[HSE03+SOC] RbSr2TaO5 (space group Immm), (010) surface, 6.2 Å film: calculated band gap = 3.10 eV
[DFT-HSE06] K3F2Br(100) slab (space group Immm), d_slab = 4.3 Å: calculated band gap = 5.16 eV
[DFT-HSE06] W-Mo-Co compound W2MoCo3 (space group Pmm2), (110) facet, d_slab = 8.5 Å: calculated band gap = 0.00 eV
[DFT-HSE06] SrRuOsO6 (strontium ruthenium osmium oxide) (space group P312), (11-20) facet, d_slab = 10.5 Å (remark: doubtful): calculated band gap = 1.51 eV
[HISS] CsLaSTe(11-20) slab (space group R3m), d_slab = 6.7 Å: calculated band gap = 2.45 eV
[DFT-HSE06] In2PAs (space group P-6m2): calculated band gap = 0.00 eV
[HISS] V2Al3 (space group P4/m): calculated band gap = 0.00 eV
[DFT-HSE06] BaGa2Se4 (barium gallium selenide) (space group Cccm): calculated band gap = 2.87 eV
[BEEF-vdW] Pt4Se3S (space group Pm-3m): calculated band gap = 0.00 eV
[DFT-r2SCAN] Zr-Pd-Pt-In compound Zr4PdPt3In8 (space group I4/mmm): calculated band gap = 0.00 eV
[DFT (LDA)] Y-Zn-In compound Y2ZnIn, (110)-oriented film, ~10 Å thick, outermost In replaced by Pb: calculated band gap = 0.00 eV
[DFT-HSE06] CsGaP (space group Immm) (remark: doubtful): calculated band gap = 0.44 eV
[r2SCAN+D3(BJ)] SrAuP (strontium gold phosphide) (space group I41md), (100) facet, d_slab = 10.7 Å: calculated band gap = 0.00 eV
[HISS] Fe-Ni compound Fe7Ni2, (0001)-oriented film, ~7 Å thick ({111} of the parent cubic lattice): calculated band gap = 0.00 eV
[DFT-HSE06] Hf2TiSiGe (space group Cm): calculated band gap = 0.00 eV
[mTASK] Ta-W-Ir-Co compound TaWIr3Co3 (space group Amm2): calculated band gap = 0.00 eV
[DFT-r2SCAN] Sr-Au-Ag-Zn compound SrAu2AgZn2 (space group P-3m1), (11-20) facet, d_slab = 6.7 Å: calculated band gap = 0.00 eV
[DFT-PBEsol] BaMgBiF (barium magnesium bismuth fluoride) (space group P4/nmm), (100) facet, d_slab = 11.6 Å: calculated band gap = 0.67 eV; vs experiment: bulk BaMgBiF (LaOAgS-type (1111) tetragonal, P4/nmm): band gap = 0.9 eV (powder, diffuse reflectance)
[mBEEF] Sr3P2 (space group P-3m1), (10-10) surface, 13.2 Å film: calculated band gap = 0.26 eV
[DFT-HSE06] RbNaLiAsCl6 (space group R3): calculated band gap = 4.61 eV
[HISS+SOC] LiBaGaP2 (lithium barium gallium phosphide) (space group C2/m), (001) facet, d_slab = 8.3 Å: calculated band gap = 1.63 eV
[DFT-HSE06] Rb2K2Mg4BiSb3 (space group I4mm): calculated band gap = 1.60 eV
[HISS] Sc2AsSe(11-20) slab (space group R-3m), d_slab = 3.8 Å: calculated band gap = 0.00 eV
[HSE12s] Y-Zn-Ga compound Y3ZnGa2 (space group P4/mmm), (110) facet, d_slab = 5.0 Å: calculated band gap = 0.00 eV